Computed values

Task: estimate the PBEsol result for ordered In₀.₅Ga₀.₅F₃ (R3̄).
Answer: G_Hill 30.25 GPa, Young's modulus (Voigt–Reuss–Hill average) 65.30 GPa, C11 57.00 GPa, C12 -13.94 GPa and C13 24.93 GPa

Q: What does r2SCAN give for ordered HgSe₀.₆Te₀.₄ (R3m)?
A: The theoretical electronic band gap is 0.00 eV.

Q: What does PBEsol give for Bi₂Sb₄O₈Se (P1̄)?
A: The polycrystalline shear wave velocity is 1.721 km s⁻¹ and the θD from the mean sound velocity is 213.2 K.

Q: What does PET-OMat-S (machine-learned potential) give for TiW2TaSi4 (Pmm2)?
A: The lowest zone-center optical phonon frequency (negative if imaginary) is 59.54 cm-1.

Q: What does PBEsol give for AgNaS (P4/nmm) (remark: doubtful)?
A: The lowest zone-center optical phonon frequency (negative if imaginary) is 27.91 cm-1.

Experimentally, LaCo2P2 (tetragonal, I4/mmm) at ambient pressure has a saturation moment per atom of 0.156 μB (magnetic measurement).
Task: estimate the r2SCAN result for ThCr2Si2-type LaCo2P2 (I4/mmm) (at 4 GPa).
Answer: net magnetization 0.25 μB per atom

Q: What does PBEsol give for BaCsSbBr₆ (P312)?
A: The G_Hill is 2.74 GPa, the Young's modulus (Voigt–Reuss–Hill average) is 7.45 GPa, the C11 is 17.88 GPa, the C12 is 13.07 GPa and the C13 is 6.96 GPa.

Q: What does LDA give for Hf2CuAl (Pmmm)?
A: The average volume per atom is 16.7 Å3/atom.

Task: estimate the r2SCAN result for ZnNb₂C (P6₃/mmc) (biaxially strained by -1% in the (101̄0) plane).
Answer: length of lattice vector c 13.50 angstrom, theoretical density 7.617 g/cc, average nearest-neighbor distance ⟨dNN⟩ 2.333 angstrom, distance from carbon to the closest atom in its first coordination shell 2.169 angstrom, largest C–ligand distance in the first coordination shell 2.180 angstrom and strain along the (101̄0) plane normal 0.769 %

Task: estimate the r2SCAN result for ZnIn2SnN4 (I-4) (+2.25% shear strain between [100] and [001]) (remark: without LO-TO splitting).
Answer: top zone-centre optical mode 624 cm-1

Task: estimate the rev-vdW-DF2 result for Hf2Se3Te (Cm) (at 2 GPa).
Answer: average volume per atom 25.2 Å3/atom

Q: What does optB86b-vdW give for PdFr₂H₆ (Fm3̄m)?
A: The formation energy per atom is -0.21 eV/atom.

Task: estimate the PBEsol result for SrNaAs (F4̄3m).
Answer: static relative permittivity 10.3

Q: What does r2SCAN give for In₂HgCdF₁₀ (P1̄)?
A: The compression modulus is 22 GPa.

Q: What does PBEsol give for CdHg₂STe₂ (Cm)?
A: The lowest zone-center optical phonon frequency (negative if imaginary) is 22.47 cm-1.

Q: What does PBEsol give for Au₃Rb₂KCs₃I₃ (Cm) (remark: doubtful)?
A: The hole effective mass (harmonic mean over directions) is 2.142 m₀.

Q: What does PET-OMat-S (machine-learned potential) give for Ga₂PdCaSi (I4mm)?
A: The average volume per atom is 19.1 Å3/atom.

Q: What does PBEsol give for Al₈CdCaO₁₄ (C2) (+1.5% uniaxial deformation along [010]) (remark: without LO-TO splitting)?
A: The top zone-centre optical mode is 895 cm-1.

In experiments on unstrained InAs (F-43m), the volume is 27.79 Å³/atom (diffraction).
Q: What does r²SCAN+D4 give for wurtzite indium arsenide (biaxially strained by -1.5% in the (0001) plane)?
A: The average volume per atom is 27.6 Å3/atom.

Q: What does HSEsol give for In2Ga5Sb4As3 (Cm)?
A: The theoretical lowest direct band-gap energy E_dir is 0.566 eV and the hole effective mass (harmonic mean over directions) is 0.087 m₀.

Q: What does PBEsol+U+D4 give for CaCu2SiSe4 (I-42m) (on the lattice of CaCu2SiS4) (remark: without LO-TO splitting)?
A: The top zone-centre optical mode is 493 cm-1.

Q: What does PET-OMat-S (machine-learned potential) give for Be₄Te₃O (P4̄3m)?
A: The average volume per atom is 17.8 Å3/atom.

Task: estimate the HSE06 result for RhSc₆P₂ (P6̄2m).
Answer: average volume per atom 19.3 Å3/atom

Task: estimate the PBEsol result for Ru₅Re₃ (P6̄m2).
Answer: electron-phonon resistivity at 300 K 10.7 μΩ·cm

Task: estimate the PBEsol result for ordered Cs₁.₅Rb₀.₅Se (P4̄m2).
Answer: θD from the mean sound velocity 112.4 K

Task: estimate the LDA (VWN) result for Au₃Rh (Pm3̄m).
Answer: N(E) within ~0.4 eV of EF 1.048 states/eV per atom

Task: estimate the HSE06 result for Mg₃Hg₂S₃Te₂ (R3m).
Answer: average volume per atom 27.8 Å3/atom

In the lab, unstrained ScVO4 (I41/amd) shows a volume of 11.79 Å³/atom (296 K, diffraction).
Task: estimate the SevenNet-0+D3(BJ) (machine-learned potential) result for scheelite scandium vanadate (biaxially strained by +1.5% in the (001) plane).
Answer: average volume per atom 10.8 Å3/atom

Task: estimate the r²SCAN+D3(BJ)-ATM result for InB₆P₇ (Imm2).
Answer: average volume per atom 13.0 Å3/atom

Task: estimate the LDA result for SrBaKRbBr₆ (R3) (remark: doubtful: it relaxed to a cell whose proportions differ from the given one's by over 8%).
Answer: formation energy per atom -2.47 eV/atom

Task: estimate the r2SCAN result for Cd₂Ca₃Sb₄ (C2/m).
Answer: N(E) within ~0.2 eV of EF 0.156 states/eV per atom

Task: estimate the DSH result for Pb2Cd3STe4 (R3m).
Answer: theoretical lowest direct band-gap energy E_dir 2.258 eV